Calculated properties

HfZrNbSb (space group I4/mmm, no. 139), lattice parameters set to ZrTiNbSb values by SOGGA → electronic DOS in a window of about ±0.2 eV centered on the Fermi energy 0.573 states/eV per atom
NaAu3HfTe4 (space group P-43m), +2.4% biaxial strain in the (001) plane by DFT-r2SCAN → average volume per atom 31.6 Å³ per atom
Au2ZnSiS2Te2 (space group C2, no. 5) by DFT-HSE06 → absorption edge at α = 10 μm⁻¹ 2.588 eV, reflectivity at 589 nm 28.62 %, RI at 589 nm 3.301, extinction coefficient k at 589 nm 0.001, RI at 193 nm 1.851, extinction coefficient k at 193 nm 1.956
HfTiVSe6 (space group Cm, no. 8), ε_[010] = -1.5%, uniaxial by rev-vdW-DF2 → average volume per atom 21.9 Å³ per atom
Sc3Pd2Al4 (space group P-6, no. 174) by AM05 → electronic DOS in a window of about ±0.2 eV centered on the Fermi energy 0.379 states/eV per atom
Au2CuSn4 (space group C2/m, no. 12), under 0.5 GPa by GAM → electronic DOS in a window of about ±0.2 eV centered on the Fermi energy 0.339 states/eV per atom
ZrNiSi2 (space group Cmcm, no. 63) by MS-B86bl → electronic DOS in a window of about ±0.2 eV centered on the Fermi energy 0.211 states/eV per atom
Sc4Bi2SeS (space group I-4m2, no. 119), lattice parameters set to In4Bi2SeS values by DFT-HSE06 → electronic DOS in a window of about ±0.2 eV centered on the Fermi energy 0.496 states/eV per atom
rutile tin(IV) oxide by LDA+SOC (remark: doubtful: it includes the strain energy of another functional's geometry) → ΔE relative to P1 -591.1 meV atom⁻¹
Rb2MoOCl5 (space group I4mm, no. 107), -1% (110) biaxial strain by mBJ → net spin moment 0.11 μB per atom
Zr2BiAs (space group R-3m, no. 166) by PET-MAD-S 1.6 (machine-learned potential) → E_f -0.88 eV/atom
Sn3Pb3C4Ge2 (space group Pmm2, no. 25) by DFT-r2SCAN → electronic DOS in a window of about ±0.4 eV centered on the Fermi energy 0.151 states/eV per atom
W3Ag2Ni (space group P4/mmm, no. 123) by HSE03 (remark: without LO-TO splitting) → maximum zone-center phonon frequency (no LO-TO splitting) 203 cm-1
PbSnS2 (space group Amm2, no. 38), -1% (001) biaxial strain by DFT (LDA) (remark: doubtful: the gap is so narrow that the bands may be inverted) → reciprocal of the direction-averaged inverse hole effective mass 0.211 m₀
rutile nickel(IV) oxide by r²SCAN+rVV10 → average volume per atom 8.6 Å³ per atom
2H-molybdenum(IV) telluride by r²SCAN+rVV10 → average volume per atom 25.7 Å³ per atom [observed: volume = 24.96 Å³/atom (diffraction)]